crystal; symmetry; case; measured; functional; remark; atomic volume [Å^3/atom]
Hf4ZrTi3O4; Cm; -1.6% biaxial strain in the (010) plane; -; GGA-PBEsol; -; 13.7
USbS; P4/nmm; -; -; DFT-LDA; -; 21.4
CO2; P42/mnm; -; CO2 (Pa-3): volume = 14.82 Å³/atom (150 K, diffraction); DFT-LDA; -; 12.2
TiPbP₂O₈; C2/m; -; -; MACE-MPA-0 (machine-learned potential); -; 13.8
IrTi₃; Fm-3m; -; IrTi3 (Pm-3n): volume = 15.64 Å³/atom (diffraction); r²SCAN; not the ground state; 15.7
K2LiScBr6; I4/m; +0.75% biaxial strain in the (001) plane; -; GGA-PBEsol; -; 28.8
SnCdAg₂SSe₃; Amm2; -; -; PET-OMAD-S (machine-learned potential); -; 26.4
Mg5Sc3; Cmmm; -; -; GGA-PBEsol; -; 22.5
CrPt12Zn3; P4/mmm; -; -; HSE; -; 14.7
HgCu₂SiO₄; Pmn2₁; uniaxial strain ∥ [010]: -0.75%; -; BEEF-vdW; -; 12.8
In₂Cu₂NiAuTa₂; P-4m2; -; -; HSE; -; 15.9
AuNa₃Te₂; I4₁32; uniaxial strain ∥ [111]: +1.2%; -; GGA-PBEsol; -; 30.0
Au₂KP; I-42d; (001)-plane biaxial strain: +1.5%; -; TPSS; doubtful; 32.1
InGaWO6; P-31c; -; -; PET-MAD-S 1.6 (machine-learned potential); -; 11.4
1T-Nb₂CS₂; -; pressurized to 1 GPa; Nb2CS2 (P-3m1) at ambient pressure: volume = 15.82 Å³/atom (diffraction); rev-vdW-DF2; -; 15.7
ZnCuRuMg; Pmmm; (001)-plane biaxial strain: +1.2%; -; DFT-LDA; -; 13.3
wurtzite ZnTe; P63mc; -1.5% biaxial strain in the (11-20) plane; unstrained ZnTe (P63mc): volume = 27.59 Å³/atom (diffraction); CHGNet 0.3.0 (machine-learned potential); -; 29.5
NiPdIn2; Pmmm; P4/mmm order; -; r²SCAN; -; 16.4
Zn₂Hg₂CdTe₅; R3m; -; -; HSE; -; 32.8
CdAu₂GeTe₄; Pmm2; -; -; GGA-PBEsol; -; 31.0
HgCd₂BeMg₂Te₆; Pm; -; -; r²SCAN; -; 32.4
K2NiF4-type Ca2GeO4; I4/mmm; +0.75% biaxial strain in the (100) plane; unstrained Ca2GeO4 (Pnma): volume = 14.46 Å³/atom (295 K, diffraction); r²SCAN; -; 11.8
V3In; P4/mmm; -; -; r2SCAN+SOC; -; 15.1
carbon bisulfide (CS₂); P4₂/mnm; -; -; r2SCAN+D3(BJ); -; 27.0